Computed values

Within PBEsol, V5Pd in P4/mmm (-0.8% biaxial strain in the (001) plane) is found to have a volume per atom of 13.2 Å^3/atom. Within r2SCAN, HfAlGe in Cmcm, no. 63 is found to have a volume per atom of 17.7 Å^3/atom. HgCd4Se2Te3 in R3m was studied in HSE06, where its volume per atom equals 32.8 Å^3/atom. Within PBEsol, Cs4CrSnBr12 in R-3m, no. 166 is found to have a volume per atom of 33.7 Å^3/atom. MnCu5As in P4/mmm was studied in r2SCAN, where its volume per atom equals 13.7 Å^3/atom. Within LDA, Sr4PBiSe in I4mm is found to have a volume per atom of 35.0 Å^3/atom. Within rev-vdW-DF2, TaPtS2Te2 in P2/m is found to have a volume per atom of 23.1 Å^3/atom. In2Ga4AlSb7 in R3m, no. 160 (+4.5% biaxial strain in the (11-20) plane) was studied in PBEsol, where its volume per atom equals 32.3 Å^3/atom. Within MACE-MPA-0 (machine-learned potential), Na2VS2F in C2/m, no. 12 (at 16 GPa) is found to have a volume per atom of 13.4 Å^3/atom. Within PBEsol, Nb3MoAs6 in Cm, no. 8 is found to have a volume per atom of 18.0 Å^3/atom. La4Ag3Au in P4/mmm, no. 123 (at 4 GPa) was studied in BEEF-vdW, where its volume per atom equals 26.6 Å^3/atom. Zr3TaAl2C2 in P-3m1, no. 164 was studied in PET-MAD-S 1.6 (machine-learned potential), where its volume per atom equals 16.6 Å^3/atom. D022 VPt3 in I4/mmm, no. 139 (-2.4% biaxial strain in the (001) plane) was studied in SevenNet-0 (machine-learned potential), where its volume per atom equals 14.8 Å^3/atom. Measurements on unstrained VPt3 (I4/mmm) find a volume of 14.36 Å³/atom (diffraction). Ga3AlSe2S2 in P3m1, no. 156 (+1.2% uniaxial strain along [1-100]) was studied in HSE06+D3, where its volume per atom equals 23.8 Å^3/atom. Sr2LuFeO6 in Fm-3m, no. 225 was studied in MACE-MPA-0+D3(BJ) (machine-learned potential), where its volume per atom equals 13.0 Å^3/atom. AuGaSTe in Cc, no. 9 was studied in HSE06, where its volume per atom equals 26.9 Å^3/atom. Within PBEsol, Gd3S2F4 in I4/mmm, no. 139 (-1.5% uniaxial strain along [001]) is found to have a volume per atom of 16.0 Å^3/atom. Within r2SCAN, MoNi4 in I4/m (+1.5% uniaxial strain along [110]) is found to have a volume per atom of 11.4 Å^3/atom. Experiment gives unstrained MoNi4 (I4/m) a volume of 11.66 Å³/atom (diffraction). CsSrBi in P4/nmm, no. 129 was studied in HSE06, where its volume per atom equals 50.7 Å^3/atom. In2GaTe2S in P4mm, no. 99 (at 1 GPa) was studied in LDA, where its volume per atom equals 25.8 Å^3/atom. Mn3Cr5Fe3Si5 in R3m, no. 160 (+3% biaxial strain in the (0001) plane) was studied in PET-OMat-S (machine-learned potential), where its volume per atom equals 11.9 Å^3/atom. SrZnO2 in R-3m, no. 166 (+2% biaxial strain in the (10-10) plane) was studied in MACE-MPA-0 (machine-learned potential), where its volume per atom equals 19.8 Å^3/atom. In experiments on unstrained SrZnO2 (Pnma), the volume is 13.90 Å³/atom (diffraction). CsKH2I4 in I422, no. 97 was studied in TPSSh, where its volume per atom equals 41.8 Å^3/atom. ZnAl2SnN4 in Pm (-1% biaxial strain in the (001) plane) was studied in PBEsol, where its volume per atom equals 11.8 Å^3/atom.